corundum-type Mg4Nb2O9 | BLYP | energy of formation -2.92 eV per atom [experimental value: formation enthalpy -4424 kJ/mol (powder, DSC heat of reaction of MgO with Nb2O5)]